With r²SCAN, we obtain for ordered Pt3Al0.5In0.5 (space group P4/mmm, #123) (P4/mmm-ordered, unlike-pair fraction 67%) a theoretical band gap of 0.00 eV.
Calculations on AgLiWO4 (space group I-4, #82) (same cell size and shape as NaLiWO4) with PET-OMat-S (machine-learned potential) yield an arithmetic mean of the Voigt and Reuss shear moduli of 10.46 GPa, a modulus of elasticity (Hill average) of 28.33 GPa, an elastic tensor component C11 of 43.00 GPa, an elastic tensor component C12 of 20.93 GPa, an elastic tensor component C13 of 30.74 GPa and an elastic tensor component C33 of 43.75 GPa.
With HSE, we obtain for CoPtAuAgSn4 (space group Cm, #8) (same cell size and shape as CoNiAuAgSn4) a theoretical band gap of 0.00 eV.
With GGA-PBEsol, we obtain for Ti2CrIr2CuGa2 (space group P-4m2, #115) a net magnetization of 0.15 μ_B/atom.
With LMBJ, we obtain for CsSr2BiO5 (space group Immm, #71) (same cell size and shape as RbSr2BiO5) an average electron effective mass of 0.85 m_e.
With vdW-DF2, we obtain for Ti3Cr2C2N3 (space group I4mm, #107) (under 4 GPa pressure) a theoretical band gap of 0.00 eV.
With PET-OMat-S+D3(BJ) (machine-learned potential), we obtain for Cu2ZnZrS4 (space group Pmn21) an arithmetic mean of the Voigt and Reuss shear moduli of 15.59 GPa, a modulus of elasticity (Hill average) of 43.94 GPa, a Hill-averaged Poisson ratio of 0.409, a polycrystalline longitudinal sound velocity of 4.802 km s⁻¹, an isotropic aggregate VS of 1.883 km s⁻¹ and an elastic-constant Debye temperature TD of 236.3 K.
Calculations on Fe7Co2Al3 (space group Immm) (Immm order with 67% unlike pairs) with HSE (remark: doubtful: it includes the strain energy of another functional's geometry) yield a formation enthalpy of -0.11 eV atom⁻¹.
Calculations on C13H10N4Te5 (space group C2, #5) (ε_biax = -0.75% in the (010) plane) with r²SCAN+D4+SOC yield a harmonic mean of the directional hole effective masses of 1.357 m_e.
Calculations on Cd3Al2P4 (space group C2/c, #15) (same cell size and shape as Ca3Al2P4) with r²SCAN yield an average nearest-neighbour interatomic distance of 2.479 Å and an avg. 1NN shell distance (Cd site) of 3.141 Å.
Calculations on Rb2PdPtO4 (space group Amm2, #38) (ε_biax = -1.2% in the (100) plane) with r²SCAN yield a first-shell O bond distance (max.) of 1.971 Å and a strain component in the direction normal to (100) of 0.311 %.
With GGA-PBEsol, we obtain for Lu3Fe2Co6Ni (space group R-3m, #166) a net magnetization of 0.94 μ_B/atom.
With GGA-PBEsol, we obtain for MgY2Zn2Cd2 (space group P-1, #2) (P-1-ordered, unlike-pair fraction 43%) a formation enthalpy of -0.30 eV atom⁻¹.
Calculations on TiPdGe (space group Pnma, #62) (ε_biax = -1% in the (100) plane) with DFT-LDA yield a volume of 14.6 Å³ per atom. When unstrained TiPdGe (P-62m) is measured, the volume is 15.52 Å³/atom (293 K, diffraction).
With SevenNet-l3i5 (machine-learned potential), we obtain for MgGeO3 (space group R32, #155) a volume of 10.0 Å³ per atom. In the lab, MgGeO3 (C2/c) shows a volume of 10.88 Å³/atom (293 K, diffraction).
With PET-OMat-S (machine-learned potential), we obtain for AlHfTi2N4 (space group P2/m, #10) (remark: without LO-TO splitting) a maximum zone-center phonon frequency (no LO-TO splitting) of 651 1/cm.